DFT results

At the HISS+SOC level, trigonal YCu2As2 in No. 164 shows a mean atomic volume of 18.7 A^3/atom.
In the lab, BiVO4 (C2/c) shows a highest zone-centre phonon of 831 cm⁻¹ (295 K, Raman scattering). According to HSEsol, tetragonal scheelite BiVO4 in No. 88 (remark: without LO-TO splitting) has a highest-frequency Γ mode without LO–TO splitting of 869 cm⁻¹.
At the HSE06 level, TiIrBi in F-43m (on the lattice of TiCoBi) shows a calculated band gap of 1.83 eV.
At the PET-OMAD-S (machine-learned potential) level, monoclinic ordered In1.5Al0.5NSb in No. 8 shows a bulk modulus B0 of 63 GPa.
According to PBEsol, hexagonal Sr2Ge3Al in No. 187 (remark: doubtful) has an electronic DOS in a window of about ±0.2 eV centered on the Fermi energy of 0.428 states/eV per atom.
At the PBEsol level, Zn2PN3 in Cmc21 shows a lowest q = 0 optical phonon frequency ν_opt (minus sign if imaginary) of 127.5 cm⁻¹, an orientation-averaged phonon thermal conductivity at 300 K of 29.11 W/mK and an average lattice thermal conductivity of the isotopically pure crystal at 300 K of 30.57 W/mK.
At the r2SCAN level, rock-salt MgSe in Fm-3m (+2.4% uniaxial strain along [001], other dimensions held) shows a strain energy Es of 4.103 meV per atom and a stress along the uniaxial loading direction (positive for tension) of 2.623 GPa.
According to PBEsol, trigonal Mg6Au2Pd in No. 164 has an electronic DOS in a window of about ±0.2 eV centered on the Fermi energy of 0.301 states/eV per atom, a G_VRH of 20.45 GPa, an isotropic Young's modulus in the Voigt–Reuss–Hill (VRH) scheme of 55.67 GPa, an elastic stiffness constant C11 of 122.8 GPa, an elastic stiffness constant C12 of 62.52 GPa and an elastic stiffness constant C13 of 23.41 GPa.
At the PBEsol level, Sc4Sb2AsTe in Cmmm (on the lattice of Sc4Bi2AsTe) (remark: without LO-TO splitting) shows a highest-frequency Γ mode without LO–TO splitting of 241 cm⁻¹.
At the PBEsol level, rhombohedral Sc2PbTiO6 in No. 146 (+2.4% (0001) biaxial strain) shows a calculated band gap of 2.38 eV.
At the r2SCAN level, orthorhombic TaTi3Au2 in No. 38 shows a mean atomic volume of 17.1 A^3/atom.
According to PBEsol, hexagonal TiNbGeC in No. 186 has an elastic stiffness constant C33 of 306.4 GPa, an elastic stiffness constant C44 of 143.5 GPa, a Poisson's ratio νH in the Hill approximation of 0.283, a longitudinal wave speed cL in a polycrystal of 6.732 km s⁻¹, a transverse sound velocity vt of the polycrystalline aggregate of 3.703 km s⁻¹ and a θD^el of 516.2 K.
According to PBEsol, monoclinic Na2YBiTe4 in No. 10 (+2% biaxial strain in (100), no Poisson relaxation) has a total (electronic + ionic) dielectric constant of 26.3.
When CaZnOS (P63mc) is measured, the band gap is 3.7 eV (hexagonal). At the MS0 level, CaZnOS in P63mc shows a calculated band gap of 3.39 eV.
At the vdW-DF2 level, monoclinic Sb2STeSe in No. 10 shows a ΔHf of -0.25 eV atom⁻¹.
At the r²SCAN+D3(BJ)-ATM level, rhombohedral ordered K0.5Li0.5NbO3 in No. 160 shows a hole effective mass mh* harmonically averaged over directions of 1.586 m_e.
According to r2SCAN, orthorhombic TaZr2Ge6 in No. 21 has a room-temperature resistivity of 20.6 μΩ-cm.
According to SevenNet-l3i5 (machine-learned potential), rhombohedral LaCuAuAg in No. 160 has a G_VRH of 16.97 GPa, an isotropic Young's modulus in the Voigt–Reuss–Hill (VRH) scheme of 47.33 GPa, an elastic stiffness constant C11 of 113.1 GPa, an elastic stiffness constant C12 of 73.56 GPa, an elastic stiffness constant C13 of 58.43 GPa and an elastic stiffness constant C33 of 82.94 GPa.
At the HSE06 level, orthorhombic FrAuSe in No. 63 (lattice fixed to that of FrAuS) shows a calculated band gap of 2.18 eV.
According to SCAN+rVV10, MgAg2SiS4 in I-42m has an electron effective mass m* of 0.25 m_e.
According to r2SCAN, tetragonal Li2SrSiS4 in No. 121 has a hole effective mass mh* harmonically averaged over directions of 0.810 m_e.
At the r2SCAN level, triclinic BaB2ZrS3O3 in No. 1 shows a total (electronic + ionic) dielectric constant of 11.6.
According to r2SCAN, trigonal TaNbN in No. 157 has a phonon-limited in-plane resistivity ρab at 300 K of 43.45 μΩ-cm, a phonon resistivity ρph parallel to c at T = 300 K of 24.09 μΩ-cm, a λep of 0.441 and an electron MFP at 300 K of 5.135 nm.
At the r2SCAN level, trigonal NiAuPb2 in No. 164 (-3.6% biaxial strain in (10-10), no Poisson relaxation) shows a lowest q = 0 optical phonon frequency ν_opt (minus sign if imaginary) of 86.61 cm⁻¹.
At the PET-MAD-S 1.6 (machine-learned potential) level, Ca2SnGeP4 in I-4 (remark: doubtful: the cell is unstable against strain in DFT) shows an elastic stiffness constant C11 of 121.8 GPa, an elastic stiffness constant C12 of 47.99 GPa, an elastic stiffness constant C13 of 39.11 GPa, an elastic stiffness constant C33 of 37.20 GPa and an elastic stiffness constant C44 of 22.14 GPa.
According to LDA, MgScCo2Ni2 in Imm2 has an electronic DOS in a window of about ±0.4 eV centered on the Fermi energy of 1.154 states/eV per atom, a spin polarisation near the Fermi level of -33.11 % and a largest local spin magnetic moment μ_spin of 0.926 μB.
According to r2SCAN, rhombohedral CaLa2VO6 in No. 148 has a length of lattice vector a of 5.837 Å, a cell length c of 13.50 Å, a ρ of 5.814 g/cm^3 and a ⟨dNN⟩ of 2.059 Å.
According to r2SCAN, V2GeSn in Pmm2 has a ΔHf of 0.19 eV atom⁻¹.
At the SCAN level, cubic Mg2NiAg in No. 225 shows an electronic DOS in a window of about ±0.2 eV centered on the Fermi energy of 0.414 states/eV per atom and an average electron speed at the Fermi level of 8.107 10⁵ m/s.
At the r2SCAN level, Al4N3P in Cm shows a hole effective mass mh* harmonically averaged over directions of 0.324 m_e.
At the r²SCAN+rVV10 level, tetragonal ordered Cd0.4Zn0.6Se in No. 119 shows a calculated band gap of 1.39 eV.
According to PBEsol, orthorhombic Sc4OSe3 in No. 65 has a lowest q = 0 optical phonon frequency ν_opt (minus sign if imaginary) of 77.56 cm⁻¹.